DFT results

Task: estimate the SevenNet-0 (machine-learned potential) result for orthorhombic Al3NbO7 [Cmmm].
Answer: formation energy -2.3 eV per atom

Task: estimate the SevenNet-0 (machine-learned potential) result for orthorhombic CdZnSSe [Pmm2] ((001) in-plane biaxial strain of +1.6%).
Answer: volume 25 Å³ per atom

Q: What does DFT (LDA) give for monoclinic HfZr3Si4 [Pm] (lattice parameters set to HfTi3Si4 values)?
A: The mean distance to the nearest neighbour is 2.465 Å and the mean distance from the Zr site to its 7 nearest neighbours is 2.628 Å.

Task: estimate the DFT-PBEsol result for rhombohedral CoNi3Si4 [R3] ((0001) in-plane biaxial strain of -1%).
Answer: strain normal to the (0001) plane 0.938 %

Task: estimate the DFT-r2SCAN result for GaAlSb2 [C2/m] (+1% biaxial strain in the (001) plane) (remark: doubtful: the k-mesh, or the interpolation on it, may be too coarse).
Answer: density of states within about 0.2 eV of the Fermi level 0.334 states/eV per atom and mean Fermi velocity 10.00 10⁵ m/s

Q: What does rev-vdW-DF2 give for trigonal HgPbSSe [P3m1]?
A: The volume is 33 Å³ per atom.

Q: What does DFT-PBEsol give for monoclinic CdHg2Te3 [C2]?
A: The lattice constant a is 7.773 Å, the lattice constant b is 4.527 Å, the lattice constant c is 10.20 Å, the density is 8.296 g/cm³, the mean distance to the nearest neighbour is 2.744 Å and the β of the conventional cell is 91.98 °.

Task: estimate the DFT-r2SCAN result for orthorhombic CuNi5F12 [Cmmm].
Answer: largest spin moment on one atom 1.750 μB

Task: estimate the PBE+D3(BJ) result for cubic tellurium (Te) [Pm-3m].
Answer: volume 31 Å³ per atom
Experimentally, Te (P3121) has a volume of 34.00 Å³/atom (diffraction).

Q: What does PET-MAD-S 1.6+D3(BJ) (machine-learned potential) give for In2Ga3As5 [R3m] (+1.5% biaxial strain in the (0001) plane)?
A: The volume is 25 Å³ per atom.

Task: estimate the DFT (LDA) result for trigonal NbMo3C2N2 [P3m1].
Answer: density of states within about 0.2 eV of the Fermi level 0.339 states/eV per atom

Q: What does DFT-PBE give for orthorhombic Al2NP [Pmc2_1]?
A: The electron effective mass is 0.24 electron masses.